DFT results

When Ga2AlPAs2 (P3m1) (+1.5% biaxial strain in the (11-20) plane) is calculated with SCAN, the CBM effective mass is 0.07 m₀.

When In2BN3 (Cmc21) is calculated with DFT (PBE), the harmonic mean of the directional hole effective masses is 0.794 m₀.

We ran DFT (PBEsol) on MgZnO$_{2}$ (R-3m) (ε_[0001] = -1%, uniaxial) and found that its total energy per atom referenced to zero strain is 0.880 meV atom⁻¹ and its uniaxial stress σ (positive in tension) is -2.731 GPa.

When Li$_{3}$As (P6/mmm) is calculated with GW (G₀W₀@PBE), the theoretical electronic band gap is 2.0 eV.

When α-GeTe (R3m) (+1% biaxial strain in the (0001) plane) is calculated with PET-OMat-S (machine-learned potential) (remark: without LO-TO splitting), the ω$_{max}$(Γ) is 143 cm⁻¹. When unstrained GeTe (rhombohedral, R3m) is measured, the highest zone-centre phonon is 140 cm⁻¹ (A1 mode, Raman).

We ran WC on Mn$_{2}$SiTeO$_{7}$ (Cm) (-1.6% biaxial strain parallel to (001)) and found that its magnetic moment per atom is 0.7 μB per atom.

When LaAgO$_{2}$ (R-3m) (uniaxial strain ∥ [0001]: +2%, transverse dimensions constant) is calculated with DFT (PBEsol), the total energy per atom referenced to zero strain is 4.268 meV atom⁻¹ and the uniaxial stress σ (positive in tension) is 3.778 GPa.

We ran r2SCAN meta-GGA on MoSSe (Cm) and found that its theoretical minimum direct energy gap is 1.270 eV.

We ran r2SCAN meta-GGA on TiSiO$_{4}$ (Cmmm) (remark: without LO-TO splitting) and found that its ω$_{max}$(Γ) is 876 cm⁻¹.

When a sheet of GeSb$_{2}$Te$_{4}$ (biaxially strained in plane by +2%) is calculated with DFT (PBEsol) (remark: doubtful), the ionisation energy is 4.7 eV.

We ran DFT (PBEsol) on ZrGe$_{2}$N$_{4}$ (R3m) (remark: doubtful) and found that its harmonic mean of the directional hole effective masses is 1.224 m₀.

When NiCd$_{2}$Al (Pm) is calculated with MACE-MPA-0 (machine-learned potential) (remark: without LO-TO splitting), the ω$_{max}$(Γ) is 286 cm⁻¹.

We ran DFT (PBE) on GeSiN$_{2}$O (Cm) (ε_[100] = -1%, uniaxial) and found that its volume per atom is 13 Å^3/atom.

When BiTiO$_{3}$ (Pm-3m) is calculated with TPSS, the theoretical electronic band gap is 0.0 eV.

When CdS (P63mc) (on the lattice of CdSe) is calculated with DFT (PBEsol) (remark: without LO-TO splitting), the ω$_{max}$(Γ) is 244 cm⁻¹. Experimentally, CdS (F-43m) has a highest zone-centre phonon of 246 cm⁻¹ (film, 4.1 nm, 100 K, in situ resonant Raman).

When ScNbGe$_{2}$Te$_{2}$ (P4mm) is calculated with r2SCAN meta-GGA (remark: doubtful: it includes the strain energy of another functional's geometry), the enthalpy of formation is -0.6 eV per atom.

When AgCuAu2Sn2 (Immm) (+1% biaxial strain in the (010) plane) is calculated with PET-OMAD-S (machine-learned potential), the volume per atom is 19 Å^3/atom.

When Ni$_{3}$Fe (Fm-3m) is calculated with DFT (PBEsol), the volume per atom is 11 Å^3/atom. In the lab, Ni3Fe (Pm-3m) shows a volume of 11.14 Å³/atom (diffraction).

We ran DFT (PBE) on ScInGaN$_{3}$ (Imm2) and found that its volume per atom is 11 Å^3/atom.

When anatase HfO$_{2}$ (+0.5% biaxial strain parallel to (001)) is calculated with r2SCAN meta-GGA, the volume per atom is 14 Å^3/atom. In experiments on unstrained HfO2 (P21/c), the volume is 11.53 Å³/atom (diffraction).

We ran PET-MAD-S 1.6 (machine-learned potential) on InGaAs$_{2}$ (P3m1) (+0.75% biaxial strain parallel to (11-20)) (remark: without LO-TO splitting) and found that its ω$_{max}$(Γ) is 238 cm⁻¹.

When h-BN (P63/mmc) (+2.4% biaxial strain in the (0001) plane, other dimensions held) is calculated with GW (G₀W₀@PBE), the theoretical electronic band gap is 4.9 eV. Experimentally, unstrained BN (hexagonal layered, P63/mmc) has a band gap of 6.08 eV (two-photon excitation spectroscopy).

When WO2 (Pa-3) is calculated with DFT (PBEsol), the volume per atom is 10 Å^3/atom. In experiments on WO2 (P21/c), the volume is 11.09 Å³/atom (diffraction).

When TaSiCSn (Pmm2) (ε_[001] = -1.5%, uniaxial) is calculated with DFT (PBE) (remark: doubtful), the average Fermi velocity is 2.934 10⁵ m/s.

We ran GW (G₀W₀@LDA) on zinc-blende BP (F-43m) and found that its theoretical electronic band gap is 2.1 eV. Experimentally, it has a band gap of 2.0 eV (300 K).

We ran SevenNet-l3i5 (machine-learned potential) on Ge$_{7}$Si$_{3}$ (R3m) and found that its shear modulus (VRH average) is 34.02 GPa, its Hill-averaged Young's modulus is 88.06 GPa, its C$_{11}$ is 120.9 GPa, its C$_{12}$ is 49.70 GPa, its C$_{13}$ is 45.52 GPa and its C$_{33}$ is 118.5 GPa.

When Ga$_{4}$P$_{2}$AsSb (Cm) is calculated with MACE-MPA-0 (machine-learned potential), the shear modulus (VRH average) is 32.43 GPa, the Hill-averaged Young's modulus is 83.04 GPa, the Poisson's ratio (Voigt–Reuss–Hill average) is 0.280, the empirically estimated Vickers hardness is 4.897 GPa, the polycrystalline longitudinal sound velocity is 4.744 km/s and the v$_{t}$ (polycrystal) is 2.621 km/s.

When Ca$_{2}$Hg$_{3}$Ge (R-3m) is calculated with PET-OMat-S (machine-learned potential), the enthalpy of formation is -0.3 eV per atom.

When TaNi2 (I4/mmm) (+2.25% biaxial strain in the (100) plane) is calculated with DFT (PBE), the mean density of states in a window of roughly ±0.2 eV centred on E$_{F}$ is 0.495 states/eV per atom, the average Fermi velocity is 3.782 10⁵ m/s, the total energy per atom referenced to zero strain is 8.475 meV atom⁻¹ and the mean in-plane stress σ$_{∥}$ (positive = tensile) is 4.436 GPa.

When MgSiN2 (R3m) is calculated with GW (G₀W₀@PBE), the theoretical minimum direct energy gap is 3.127 eV. Experiment gives MgSiN2 (Pna21) a smallest direct gap of 6.35 eV (film, optical transmittance).

When BiSbS$_{3}$ (C2) (+1% biaxial strain parallel to (001)) is calculated with r²SCAN+D4 (remark: doubtful: the k-points may have missed a band edge, or a crossing of bands), the CBM effective mass is 0.66 m₀.

When a sheet of PbSe (biaxially strained in plane by -1%) is calculated with DFT (PBEsol), the lowest Γ-point phonon frequency excluding acoustic modes (imaginary reported as negative) is 37.62 cm⁻¹.